Q: What does MACE-MPA-0 (machine-learned potential) give for Rb2Li2Zn2Te3S in C2?
A: The volume per atom is 29 Å3/atom.

Task: estimate the r2SCAN+SOC result for RuPdAs in F-43m.
Answer: volume per atom 16 Å3/atom

Q: What does MACE-MPA-0 (machine-learned potential) give for Ta2WMn in Pmma?
A: The volume per atom is 16 Å3/atom.

Q: What does PET-OMat-S (machine-learned potential) give for Zr3Pt4Si4 in Immm?
A: The volume per atom is 16 Å3/atom.

Q: What does DFT (r2SCAN) give for MgZr6Sn in P-6m2?
A: The volume per atom is 22 Å3/atom.

Q: What does PET-OMat-S (machine-learned potential) give for CsYLuBr7 in Amm2?
A: The volume per atom is 36 Å3/atom.

Task: estimate the DFT-PBEsol result for NbPt2 in I4/mmm.
Answer: volume per atom 16 Å3/atom
Experimentally, NbPt2 (Immm) has a volume of 15.60 Å³/atom (diffraction).

Task: estimate the DFT (r2SCAN) result for SrHfSb2 in R-3m.
Answer: volume per atom 30 Å3/atom

Task: estimate the DFT-PBEsol result for SrMgAg in Fmmm.
Answer: volume per atom 28 Å3/atom

Task: estimate the DFT (r2SCAN) result for Ag4Sn2Se5 in R-3m.
Answer: volume per atom 25 Å3/atom

Q: What does hybrid DFT (HSE06) give for Sr4NiS6 in R-3c?
A: The volume per atom is 24 Å3/atom.

Task: estimate the DFT-PBEsol result for SmCo2Ge2 in I4/mmm.
Answer: volume per atom 16 Å3/atom